Computed values

Formula & Symmetry & Case & Theory & Remark & Mean atomic volume [Å^3/atom] & experiment \\
\hline
tetragonal Fe3N2 & I4/mmm & -0.75% strain applied along the [100] axis & hybrid DFT (HSE06) & not the ground state & 10.4 & - \\
trigonal P2Se3 & P-3m1 & - & r2SCAN+rVV10 & - & 21.1 & - \\
CsCl-type CsBr & Pm-3m & - & SCAN+rVV10 & - & 38.9 & - \\
Hf2TiN & P63/mmc & - & DFT-PBEsol & - & 15.8 & - \\
tetragonal KPt2As2 & I4/mmm & - & DFT-PBEsol & - & 22.1 & - \\
HfGeSe4 & I41/a & +2.4% uniaxial strain along [100] & DFT (r2SCAN) & - & 23.1 & - \\
beta-SrCN2 & - & - & DFT (r2SCAN) & - & 17.2 & volume 17.12 Å³/atom (293 K, diffraction) \\
orthorhombic Ca3MnCuO5 & Imm2 & - & r2SCAN+rVV10 & - & 12.1 & - \\